[DFT (PBE)] SnF2 [Fm-3m, No. 225]: computed electronic band gap = 3.32 eV
[DFT (r2SCAN)] CuTa3Se6 [P-62m, No. 189]: total magnetic moment per atom = 0.00 μB/atom
[DFT (r2SCAN)] Mn3FeIr6 [P4/mmm, No. 123]: ΔEf = -0.30 eV atom⁻¹
[DFT (r2SCAN)] ThOs2Si2 [I4/mmm]: total magnetic moment per atom = 0.00 μB/atom
[r2SCAN+D4] (PCl3)(BrCl) [Cm]: ΔEf = -0.59 eV atom⁻¹
[DFT (r2SCAN)] MgMn2H4 [Fd-3m, No. 227]: atomic volume = 8.2 Å³/atom
[DFT (r2SCAN)] CoMnSe3 [R3c, No. 161]: total magnetic moment per atom = 0.80 μB/atom
[AFQMC on the volume (with the RPA's size correction and r2SCAN's curve)] LiBa2IO6 [Fm-3m, No. 225]: V0 (AFQMC) = 13.54 Å³/atom, auxiliary-field QMC bulk modulus B = 94 GPa
[HSEsol] LiAlSiS4 [I-4, No. 82]: computed electronic band gap = 4.34 eV
[DFT (PBE)] Ba2HgO [Cmme]: atomic volume = 37.0 Å³/atom
[DFT (r2SCAN)] Fe6As2P [Amm2, No. 38]: ΔEf = -0.10 eV atom⁻¹
[DFT (r2SCAN)] Rb2Li4Te3 [I4/mmm]: ion-clamped dielectric constant (r²SCAN) = 4.24
[hybrid DFT (HSE06)] Sb6O13 [Cm, No. 8]: computed electronic band gap = 2.92 eV
[PBE+U] Fe3CrO6 [R3, No. 146]: atomic volume = 10.4 Å³/atom
[DFT (r2SCAN)] CaPt4Zn2 [I4/mmm, No. 139]: atomic volume = 16.6 Å³/atom
[DFT (PBE)] CaMn2TiO6 [R3, No. 146]: computed electronic band gap = 0.65 eV
[a learned potential, which relaxed it where DFT didn't] Tl2PtS2 [Immm, No. 71]: MLIP-relaxed volume = 23.16 Å³/atom, energy of formation from structural optimisation using only a machine-learning force field = -0.353 eV atom⁻¹, energy above the convex hull after relaxation with a machine-learned potential alone = 19 meV per atom
[hybrid DFT (HSE06)] CsNi2AuSe4 [Cmmm, No. 65]: computed minimum vertical gap between the valence and conduction bands = 1.32 eV
[DFT (r2SCAN)] SmAg2In [Fm-3m, No. 225]: atomic volume = 21.7 Å³/atom; vs expt.: volume 21.45 Å³/atom (diffraction)
[r2SCAN+U] FeP2O4F4 [C2]: ρ = 2.55 g/cm3, energy relative to the most stable decomposition products = -23 meV per atom
[DFT (PBE)] VFe5AlSi [P4/nmm]: ρ = 7.11 g/cm3, energy relative to the most stable decomposition products = 16 meV per atom, cohesive energy Ec = 5.10 eV atom⁻¹, total DOS at the Fermi energy = 0.63 per eV per atom
[r2SCAN+rVV10, quasi-harmonic to first order] Ag2Te [P2_12_12_1, No. 19]: mean linear thermal expansion coefficient at 300 K from r2SCAN = 18.4 ppm/°C, average Grüneisen parameter at 300 K (r2SCAN) = 1.89
[r2SCANh] SrInSiH [P3m1, No. 156]: computed electronic band gap = 1.12 eV
[DFT (r2SCAN)] Li3SbO4 [Cmcm, No. 63]: atomic volume = 9.3 Å³/atom; vs expt.: Li3SbO4 (P2/c): volume 9.49 Å³/atom (293 K, diffraction)
[DFT (r2SCAN)] LaCrOTe [P4/nmm, No. 129]: ΔEf = -2.08 eV atom⁻¹
[r2SCAN linear response, mean field] Ba2CrRuO6 [P6_3mc, No. 186], transition: Curie: mean-field TC from linear-response exchange parameters = 996 K
[DFT (r2SCAN)] CuNiO2 [R-3m]: total magnetic moment per atom = 0.25 μB/atom
[DFT (PBE)] ZrGeTe [P4/nmm]: atomic volume = 22.1 Å³/atom; vs expt.: volume 21.42 Å³/atom (diffraction)
[DFT (PBE)] CsErCdTe3 [Cmcm, No. 63] (remark: 4f moments left out): total magnetic moment per atom = 0.00 μB/atom
[hybrid DFT (HSE06)] Cd3V2O8 [C2/m, No. 12]: computed electronic band gap = 4.23 eV
[a fit to the RPA's screening (on r2SCAN's bands)] BeIn2S4 [Fd-3m]: screening wave vector = 1.29 Å⁻¹
[r2SCANh] InAlP2 [P1, No. 1]: atomic volume = 22.8 Å³/atom